According to EAM (force field), monoclinic Ti2Cu3Ag3 [P21/m] (2:2 superlattice) has a bulk modulus B0 of 114 GPa.
At the r2SCAN+D3(BJ) level, chalcopyrite CuAlSe2 [I-42d] shows an atomic volume of 21.3 A^3/atom. Experiment gives it a volume of 21.54 Å³/atom (diffraction).
At the rVV10 level, a two-dimensional crystal of NiO2 (parallel-stacked bilayer with O directly above non-interfacial O) shows a theoretical band gap Eg of 0.94 eV.
According to DFT-PBEsol, orthorhombic ordered MoAs0.5P0.5 [Pmm2] (1:1 superlattice) has an atomic volume of 15.0 A^3/atom.
According to MACE-MPA-0 (machine-learned potential), Zr2PtCo3Ge4 [P-4m2] has a formation enthalpy of -0.51 eV atom⁻¹.
According to DFT-PBEsol, MnP-type IrSi [Pnma] has a mean density of states in a window of roughly ±0.4 eV centred on EF of 0.389 states/eV per atom.
According to MACE-MPA-0 (machine-learned potential), CaGeN [P4/nmm] has an elastic stiffness coefficient c44 of 27.90 GPa, a Voigt-Reuss-Hill Poisson ratio ν_VRH of 0.276, a longitudinal sound speed in the polycrystalline material of 5.570 km/s, a shear sound speed (polycrystalline) of 3.100 km/s and a Debye temperature derived from elastic moduli of 407.8 K.
At the SevenNet-l3i5 (machine-learned potential) level, monoclinic Fe2Co2Ni3Pd3 [Pm] (1:1 superlattice) shows an atomic volume of 12.6 A^3/atom.
At the DFT-HSE06 level, Mg2SnSiN4 [Pm] (2 + 2 superlattice) shows a crystallographic density Dx of 4.275 g/cm^3, a mean nearest-neighbor separation of 1.903 angstrom, a length of lattice vector a of 5.777 angstrom, a unit cell dimension b of 3.193 angstrom, a cell length c of 10.73 angstrom and a β angle of the conventional unit cell of 99.17 degrees.
According to WC, MgZnSe2 [P-421m] (2 + 2 superlattice) has a theoretical band gap Eg of 1.82 eV.
According to DFT-PBEsol, orthorhombic Mn10FeCo [Cmmm] (1:1 superlattice) (remark: doubtful) has a mean density of states in a window of roughly ±0.4 eV centred on EF of 1.147 states/eV per atom, a Hill-averaged shear modulus GH of 131.1 GPa, a modulus of elasticity (Hill average) of 324.4 GPa, a highest spin moment of any atom of 1.687 μ_B, a Voigt-Reuss-Hill Poisson ratio ν_VRH of 0.238 and a longitudinal sound speed in the polycrystalline material of 6.618 km/s.
At the DFT-r2SCAN level, tetragonal ordered Fe3Si0.5Ge0.5 [P-4m2] (2:2 superlattice) shows a theoretical band gap Eg of 0.00 eV.
At the DFT-r2SCAN level, ZnHgAs2P2 [P2221] (2 + 2 superlattice) shows a formation enthalpy of -0.04 eV atom⁻¹.
At the DFT-HSE06 level, orthorhombic Na2GeO3 [Cmc21] shows a formation enthalpy of -1.88 eV atom⁻¹.
According to DFT-r2SCAN, orthorhombic ordered Rb0.5K0.5NbO3 [Amm2] (1:1 superlattice) has an atomic volume of 13.4 A^3/atom.
At the DFT-PBEsol level, ZnCdTi2O6 [R3] (1 + 1 superlattice) (remark: doubtful) shows an electron band mass of 2.30 m0.
According to rev-vdW-DF2, rhombohedral BaCa2Zn2CdIn [R-3m] (2:2 superlattice) has a mean density of states in a window of roughly ±0.4 eV centred on EF of 0.658 states/eV per atom.
According to DFT-r2SCAN, ZrGa2-type TiAl2 has a mean density of states in a window of roughly ±0.4 eV centred on EF of 0.437 states/eV per atom.
At the DFT-PBEsol level, orthorhombic FeAuGa2 [Pmma] shows an atomic volume of 14.6 A^3/atom.
According to rSCAN, InAlNAs [P3m1] has a mean density of states in a window of roughly ±0.4 eV centred on EF of 0.085 states/eV per atom.
According to DFT-PBEsol, tetragonal ordered Ba0.5Ca0.5Au3Ga [P4mm] (2:2 superlattice) has a crystallographic density Dx of 11.36 g/cm^3, a mean nearest-neighbor separation of 2.689 angstrom, a length of lattice vector a of 4.502 angstrom, a cell length c of 21.62 angstrom, a mean nearest-neighbour (NN) distance of barium for a coordination number of 18 of 3.589 angstrom and a mean nearest-neighbour (NN) distance of calcium for a coordination number of 18 of 3.505 angstrom.
According to DFT-r2SCAN, tetragonal ordered Zr4CuAs0.5P0.5 [P422] (1:1 superlattice) has a crystallographic density Dx of 6.933 g/cm^3, a mean nearest-neighbor separation of 2.767 angstrom, a length of lattice vector a of 6.515 angstrom, a cell length c of 5.433 angstrom, a mean nearest-neighbour (NN) distance of phosphorus for a coordination number of 10 of 2.777 angstrom and a mean nearest-neighbour (NN) distance of arsenic for a coordination number of 10 of 2.800 angstrom.
According to DFT-PBEsol, C11b MoGe2 has an atomic volume of 14.9 A^3/atom. In experiments on MoGe2 (Pnma), the volume is 15.65 Å³/atom (diffraction).
At the DFT-PBEsol level, Ta5VAu2 [P-4m2] shows an atomic volume of 16.9 A^3/atom.
At the DFT-r2SCAN level, triclinic AgAlCl3I [P1] (remark: doubtful) shows a harmonic mean of the directional hole effective masses of 2.123 m0.
At the DFT-PBEsol level, tetragonal TaNb2WGa2 [P4mm] (1:1 superlattice) shows a mean density of states in a window of roughly ±0.4 eV centred on EF of 0.683 states/eV per atom.
According to DFT-HSE06, monoclinic ordered LuTa0.5Nb0.5O4 [C2] (1:1 superlattice) has a mean nearest-neighbour (NN) distance of tantalum for a coordination number of 4 of 1.897 angstrom and a mean nearest-neighbour (NN) distance of niobium for a coordination number of 4 of 1.882 angstrom.
According to DFT-r2SCAN, hcp Y [P63/mmc] has a crystallographic density Dx of 4.405 g/cm^3, a mean nearest-neighbor separation of 3.556 angstrom, a length of lattice vector a of 3.685 angstrom, a cell length c of 5.700 angstrom and a mean nearest-neighbour (NN) distance of yttrium for a coordination number of 12 of 3.621 angstrom. As measured, it has a density of 4.475 g/cm³ (hcp, 293 K) and a = 3.65, c = 5.73 Å (hcp, 298 K).
At the r2SCAN+rVV10 level, rhombohedral PtWSe4 [R-3m] (2:2 superlattice) shows a crystallographic density Dx of 8.692 g/cm^3, a mean nearest-neighbor separation of 2.529 angstrom, a length of lattice vector a of 3.537 angstrom, a cell length c of 73.52 angstrom, a mean nearest-neighbour (NN) distance of platinum for a coordination number of 6 of 2.484 angstrom and a mean nearest-neighbour (NN) distance of tungsten for a coordination number of 6 of 2.575 angstrom.
At the DFT (LDA) level, Ca2LaScCu2Se6 [Pm] (1 + 1 superlattice) (remark: doubtful: it includes the strain energy of another functional's geometry) shows a formation enthalpy of -1.46 eV atom⁻¹.
At the PBEsol+SOC level, cubic TmCd3 [Pm-3m] shows a magnetic moment of 0.28 Bohr magnetons per atom.
According to optB88-vdW, tetragonal Yb2PdPtSb2 [P-4m2] (1:1 superlattice) (remark: doubtful: it includes the strain energy of another functional's geometry) has a formation enthalpy of -0.96 eV atom⁻¹.